Calculated properties

[r²SCAN+U] Rb2CaNiF6 (space group Fm-3m): formation enthalpy = -3.20 eV atom⁻¹
[r²SCAN+rVV10] La4PtPSe2 (space group P2/m): formation enthalpy = -1.88 eV atom⁻¹
[DFT-r2SCAN] AuCuTi2 (space group Pmma, #51): formation enthalpy = -0.29 eV atom⁻¹
[DFT-r2SCAN] CaHAsO4 (space group P2/c, #13): formation enthalpy = -1.98 eV atom⁻¹
[DFT-r2SCAN] Ir3GeB (space group P21/m, #11): formation enthalpy = -0.16 eV atom⁻¹
[DFT-r2SCAN] CsPbH3F6 (space group R-3, #148): formation enthalpy = -2.16 eV atom⁻¹
[DFT-r2SCAN] ScBaKF6 (space group P-31c, #163): formation enthalpy = -3.95 eV atom⁻¹
[DFT-r2SCAN] InPt6Ge (space group P4/mmm, #123): formation enthalpy = -0.35 eV atom⁻¹
[r²SCAN+U+rVV10] CsFeI4 (caesium tetraiodoferrate(III)) (space group Ccce, #68): formation enthalpy = -0.77 eV atom⁻¹
[DFT-r2SCAN] AlCrW (space group P3m1, #156): formation enthalpy = -0.02 eV atom⁻¹
[DFT-r2SCAN] In3AgCa (space group I4mm, #107): formation enthalpy = -0.35 eV atom⁻¹
[r²SCAN+rVV10] CeLaSbBr2 (space group P3m1, #156): formation enthalpy = -1.81 eV atom⁻¹
[DFT-r2SCAN] Yb5Pb3 (space group P63/mcm): formation enthalpy = -0.65 eV atom⁻¹; vs experimental value: formation enthalpy = -462 kJ/mol (298 K, Knudsen effusion mass spectrometry)
[r²SCAN+rVV10] Tl6SeI2Br2 (space group C2/m, #12): formation enthalpy = -0.68 eV atom⁻¹
[DFT-r2SCAN] RhThH6 (space group R-3m, #166): formation enthalpy = -0.42 eV atom⁻¹
[DFT-r2SCAN] Pt12RhCo3 (space group P4/mmm, #123): formation enthalpy = -0.10 eV atom⁻¹
[DFT-r2SCAN] TiIrIn (space group C2/m): formation enthalpy = -0.58 eV atom⁻¹
[DFT-r2SCAN] Np3CeCa4N8 (space group R-3m, #166): formation enthalpy = -1.52 eV atom⁻¹
[DFT-r2SCAN] Ga2ZnZr6 (space group P-62m, #189): formation enthalpy = -0.37 eV atom⁻¹
[r²SCAN+rVV10] Ca2Rb3Br3Cl4 (space group Immm, #71): formation enthalpy = -2.37 eV atom⁻¹
[DFT-r2SCAN] OsCaO3 (space group Pnma, #62): formation enthalpy = -1.96 eV atom⁻¹
[DFT-r2SCAN] MgMoO4 (space group I41/amd): formation enthalpy = -2.40 eV atom⁻¹; vs experimental value: MgMoO4 (C2/m): formation enthalpy = -1400 kJ/mol (298 K, Kubaschewski's thermochemical tables)
[DFT-r2SCAN] AlIrCoCr (space group F-43m, #216): formation enthalpy = -0.45 eV atom⁻¹
[DFT-r2SCAN] SrP2O6 (strontium metaphosphate) (space group P-1, #2): formation enthalpy = -2.70 eV atom⁻¹; vs experimental value: SrP2O6 (phase not stated): formation enthalpy = -587.5 kcal/mol (derived from vapour pressure data, Knudsen effusion)
[DFT-r2SCAN] NaAg5F8 (space group C2): formation enthalpy = -1.49 eV atom⁻¹
[DFT-r2SCAN] Ba2Pd5Ga3 (space group Ibam): formation enthalpy = -0.68 eV atom⁻¹
[DFT-r2SCAN] Y4PdAu3 (space group Pmm2): formation enthalpy = -0.95 eV atom⁻¹
[DFT-r2SCAN] Pt6CoV (space group P4/mmm, #123): formation enthalpy = -0.35 eV atom⁻¹
[DFT-r2SCAN] Mn2Sc2GeSiC (space group Cm, #8): formation enthalpy = -0.59 eV atom⁻¹
[DFT-r2SCAN] ordered Hf0.5Zr0.5ZnGa (space group P-3m1, #164): formation enthalpy = -0.50 eV atom⁻¹
[DFT-r2SCAN] RbY(SO4)2 (space group P2/c): formation enthalpy = -2.27 eV atom⁻¹
[r²SCAN+U+rVV10] MnCaLi2I6 (space group R3, #146): formation enthalpy = -1.32 eV atom⁻¹